Computed values

- Cu₅Zn₂ [No. 12]: DFT (PBEsol) ΔH_f -0.1 eV/atom
- rock-salt TaC [No. 225], (001)-oriented surface, 4.5 Å thick film: DFT (PBE) density of states within about 0.2 eV of the Fermi energy 0.367 states/eV per atom
- GaAlNP [No. 156], neutral phosphorus self-interstitial (Pᵢ), +0.8% biaxial strain in the (0001) plane, 32-atom supercell: DFT (PBE) largest displacement magnitude among host-lattice atoms 1.013 Å
- In₂Ga₂Sb₃P [No. 160]: SevenNet-l3i5 (machine-learned potential) bulk modulus K 36 GPa
- roquesite (CuInS₂), (110)-oriented surface, 7.9 Å thick film: PBE+D4 ionisation energy 5.1 eV [experimental value: CuInS2 (I-42d): ionisation energy = 5.05 eV]
- CdSn₅S₆ [No. 6], indium dopant on a tin site (In_Sn) (site 3 of 5), substitution level 1/10: r2SCAN+rVV10 (remark: doubtful) net magnetic moment of the simulation cell (spin only) 0.444 μ_B, max. atomic spin moment m_s 0.067 μ_B
- PdSn4 [Ccce]: PET-OMAD-S (machine-learned potential) atomic volume 23 Å3/atom [experimental value: volume = 23.55 Å³/atom (diffraction)]
- Ta₃Ge₂Si₄ [No. 5], neutral germanium-on-silicon antisite (Ge_Si) (next to 2 Ge, 7 Si and 5 Ta), 27-site supercell, all Δμ = 0 relative to the elemental phases: r2SCAN meta-GGA (remark: doubtful: it includes the strain energy of another functional's geometry) defect formation energy 0.4 eV
- HfNbC₂ [No. 59], (010)-oriented surface, 9.1 Å thick film: r2SCAN meta-GGA E_vac − E_F 3.7 eV
- Sn₃Se₂Te [No. 71], (100)-oriented surface, 8.7 Å thick film: DFT (PBE) electron affinity (EA) 3.9 eV
- Sc₂InN₃ [No. 164], cadmium dopant on a scandium site (Cd_Sc) (site 1 of 2), substitution level 1/12: PET-OMat-S (machine-learned potential) substitution energy 5.7 eV
- WAl4 [I4/m]: PET-OMat-S (machine-learned potential) ΔH_f -0.1 eV/atom